Calculated properties

crystal	symmetry	case	functional	remark	result	lab value
BSbO4	P3_121	-	PBEsol	-	ΔH_f -1.65 eV/atom	-
Mo2TaN3	P-3m1	at p = 1.5 GPa	PBEsol	-	density of states N(E) averaged over approximately E_F ± 0.2 eV 0.553 states/eV per atom	-
Ge5Sn	R32	-	PBEsol	-	ΔH_f 0.25 eV/atom	-
Na2Se	P6_3/mmc	at p = 0.5 GPa	PBE	-	calculated smallest valence-to-conduction band gap at the same k-point 1.113 eV	-
NaH	Fm-3m	+2.4% uniaxial strain along [001], other dimensions held	PBE+D3(BJ)	-	electron effective mass 0.47 m₀	-
D022 VNi3	I4/mmm	-	PBEsol	-	ρ 8.758 g/cc; mean nearest-neighbour (NN) spacing 2.461 Å; unit-cell edge length a 3.480 Å; cell length c 7.110 Å; mean bond length between the V site and its 12 nearest neighbours 2.478 Å	a = 3.543, c = 7.221 Å
Pb2HfZrO6	P4mm	ε_biax = -0.8% in the (110) plane	PBEsol	-	volume 14.1 Å³ per atom	-
fct FePt	-	-	PBEsol	-	total magnetic moment per atom 1.66 μB per atom	net moment = 1.7 μB/atom
As2Te2Se	R3m	same cell size and shape as As2Te2S	PBE+D3(BJ)	doubtful	elastic modulus C44 67.32 GPa; Poisson's ratio (Voigt–Reuss–Hill average) 0.257; longitudinal wave speed c_L in a polycrystal 4.319 km/s; shear sound speed (polycrystalline) 2.472 km/s; Debye temperature from elastic constants 283.2 K	-
ordered Zr0.5Ti0.5O2	Cm	ε_biax = +1% in the (001) plane	PET-OMat-S+D3(BJ) (machine-learned potential)	doubtful	volume 13.7 Å³ per atom	-
EuPbSiO4	P212121	-	PBE+U	-	volume 15.2 Å³ per atom	-
ordered Mg0.5Zn0.5O	P3m1	ε_biax = +2% in the (10-10) plane	WC	-	calculated band-gap energy 1.51 eV	Mg0.5Zn0.5O (alloy): band gap = 4.5 eV (film, metastable solid solution)
GaInO3	P6_3/mmc	-	HSE06	-	calculated band-gap energy 2.94 eV	GaInO3 (β-Ga2O3 type, C2/m): band gap = 3.3 eV (approximate)
MnNiAs2O6	C2/c	-	PBE+U	-	total magnetic moment per atom 0.50 μB per atom	-
LaPdGa2	Cmmm	-	MACE-MPA-0 (machine-learned potential)	without LO-TO splitting	highest optical phonon frequency at Γ 195 cm^-1	-
AuInI4	P-3m1	-	LDA (VWN)	-	density of states N(E) averaged over approximately E_F ± 0.4 eV 0.806 states/eV per atom	-
CoNi3Si8	Pm-3m	-	SevenNet-0 (machine-learned potential)	-	volume 13.2 Å³ per atom	-
CoNiSi4	P4/mmm	-	LDA	-	ΔH_f -0.58 eV/atom	-
In2Ga2AlSb5	C222	-	PBEsol	doubtful: it relaxed to a cell whose proportions differ from the given one's by over 8%	ΔE vs. C2 order 0.346 meV atom⁻¹	-
MnNiB2P2	Pm	-	PET-OMat-S (machine-learned potential)	-	lowest optical phonon frequency at Γ (imaginary shown as negative) 114.6 cm^-1	-
SnCdTe2	P4/mmm	-	r2SCAN	without LO-TO splitting	highest optical phonon frequency at Γ 99 cm^-1	-
ZrTiGe2Si2	F222	-	PET-OMat-S (machine-learned potential)	-	lowest optical phonon frequency at Γ (imaginary shown as negative) 109.8 cm^-1	-
Sn3Pb3Si2	P3m1	+2% uniaxial strain along [1-100]	PBE	-	unit-cell edge length a 4.650 Å; cell length c 15.17 Å; ρ 6.127 g/cc; mean nearest-neighbour (NN) spacing 2.768 Å; distance from silicon to the closest atom in its first coordination shell 2.659 Å; longest Si–X distance (X = first-shell neighbor) 2.811 Å	-
Ag5CuSn2	Pmm2	ε_biax = -2% in the (100) plane	PBE	-	volume 18.4 Å³ per atom	-